DFT (r2SCAN) gives WCo3In2 (space group #123) a lowest optical phonon at the zone centre (negative if imaginary) of 80.87 cm⁻¹. hybrid DFT (HSE06) predicts that B1 ScSe (remark: without LO-TO splitting) has a highest zone-center phonon frequency of 247 cm-1. PET-OMat-S (machine-learned potential) predicts that Cs2SeCl4Br2 (space group I4/mmm) (+3% biaxial strain in the (001) plane) has a volume of 36.5 Å³/atom. LAK predicts that Ca2PtAuP2 (space group #187) (under biaxial strain of +4.5% in the (001) plane) has a density of states within about 0.2 eV of the Fermi level of 0.208 states/eV per atom. rev-vdW-DF2 predicts that r-BN (space group #160) (at 4.5 GPa) has a theoretical smallest direct gap of 4.755 eV. When BN (hexagonal (layered), P63/mmc) is measured, the smallest direct gap is 6.42 eV (film, 300 K, photocurrent excitation spectroscopy). hybrid DFT (HSE06) gives MgZn3S4 (space group #115) a theoretical smallest direct gap of 3.602 eV. Measurements on Zn0.75Mg0.25S (alloy, P63mc) find a band gap of 3.95 eV (film, 300 K, optical transmission). PET-MAD-S 1.6 (machine-learned potential) predicts that ZrHf2Ru3 (space group #123) has a volume of 17.2 Å³/atom. hybrid DFT (HSE06) predicts that CsNaZnO2 (space group C2/c) has a theoretical band gap of 3.79 eV. PBE0+SOC gives BaO3 (space group #41) (at 10 GPa) (remark: without LO-TO splitting) a highest zone-center phonon frequency of 1007 cm-1. AM05+SOC gives Tl2ThSnS4 (space group #10) a theoretical smallest direct gap of 1.223 eV. hybrid DFT (HSE06) predicts that CaInAl (space group #189) (remark: doubtful: it includes the strain energy of another functional's geometry) has a formation energy of -0.31 eV/atom. hybrid DFT (HSE06) predicts that ScZnGaSi (space group Pmmm) (on the lattice of ScZnGaAl) has a theoretical band gap of 0.00 eV.